Calculated properties

According to DFT (r2SCAN), Pd4Zn3 in R-3, no. 148 has a product of resistivity and electron mean free path along the least favourable axis of 15.6 ×10⁻¹⁶ Ω m².
At the DFT (r2SCAN) level, Ag2InGaS4 in I-4 shows an E(VB) − E(VB−1) of 0.14 eV.
According to DFT (r2SCAN), Ta6MnRu in I4/mmm, no. 139 has a plasma frequency of 5.56 eV, a root-mean-square Fermi velocity of 6.35 ×10⁵ m/s, a product of resistivity and mean free path of 11.0 ×10⁻¹⁶ Ω m², a lowest free-carrier plasma energy of 3.98 eV, a maximum Drude plasma frequency of 6.21 eV and a product of resistivity and electron mean free path along the most favourable axis of 8.94 ×10⁻¹⁶ Ω m².
According to DFT (r2SCAN), YSc2Se in Cmcm has a K0 of 69 GPa.
At the r2SCAN shifted to the HSE06 gap level, Sr2RhO3 in Immm, no. 71 shows a long-wavelength refractive index of 3.28, a high-frequency dielectric constant of 10.8, an optical birefringence (λ → ∞) of 2.492, an optical anisotropy Δn (589 nm) of 0.705, a direct optical absorption onset E_onset at 1 μm⁻¹ of 1.45 eV and a theoretical onset energy in excess of the band gap Eg of 0.03 eV.
According to r2SCAN+rVV10, Ag3Bi3ZrSe8 in R-3m, no. 166 has a shortest Zr–Se distance of 2.73 Å, a shortest Ag–Se distance of 2.82 Å and a shortest Bi–Se distance of 2.93 Å.
According to DFT (r2SCAN), Ba7PtAg4 in Cm, no. 8 has a mean atoms-in-molecules (AIM) basin volume for Ba of 36.7 Å3, a mean atoms-in-molecules (AIM) basin volume for Pt of 44.3 Å3 and a mean atoms-in-molecules (AIM) basin volume for Ag of 50.7 Å3.
According to DFT (r2SCAN), Pd8CuAu3 in P1 has a Pd 4d contribution to N(EF) in states per eV per Pd atom of 1.34, a Cu 3d contribution to N(EF) in states per eV per Cu atom of 0.30 and an Au 5d contribution to N(EF) in states per eV per Au atom of 0.31.
According to DFT (r2SCAN), LaPtGa2Al4 in P4/mmm, no. 123 has a K0 of 101 GPa.
At the DFT (r2SCAN) level, Sr2YTcO6 in P2_1/c, no. 14 shows a mean atoms-in-molecules (AIM) basin volume for Sr of 16.5 Å3, a mean atoms-in-molecules (AIM) basin volume for Y of 11.9 Å3, a mean atoms-in-molecules (AIM) basin volume for Tc of 9.6 Å3 and a mean atoms-in-molecules (AIM) basin volume for O of 13.9 Å3.
According to r2SCAN+U, Pb2CoPoO6 in P-1, no. 2 has a magnitude of the Co spin magnetic moment with spin-orbit coupling of 2.55 μ_B.
According to DFT (r2SCAN), NiIr2Ge4 in C2/m, no. 12 has an E_form of -0.24 eV per atom.
According to r2SCAN+rVV10, PmSCl in P2_1/c, no. 14 has a Cl NQCC (absolute value) of 9.60 MHz and a highest-frequency Cl NQR line of 5.27 MHz.
According to DFT (r2SCAN), MoPt2Cu in Pmmm, no. 47 has an E_form of -0.24 eV per atom.
According to r2SCAN+rVV10, t-platinum dibismuthide (remark: metallic, and in good metals electrons carry most of the heat) has a Wiedemann–Franz estimate of the electron thermal conductivity in r2SCAN at 300 K of 13 W/m·K, a bulk/shear modulus ratio of 2.57, a longitudinal sound velocity of 2.53 km s⁻¹, a transverse wave speed cT of 1.28 km s⁻¹, an average sound speed v_avg of 1.44 km s⁻¹, a θD of 144 K and a κph,min of 0.32 W/m·K. In experiments on PtBi2 (cubic beta phase, Pa-3), the Debye temperature is 199 K (single crystal, calorimetric, relaxation calorimetry).
According to r2SCAN+rVV10, Cu3(TeO3)2F2 in C2/m, no. 12 has a mh* (∥ b) of 1.3 m_e, a mh* normal to the bc plane of 3.0 m_e and a hole effective mass along the c axis of 5.4 m_e.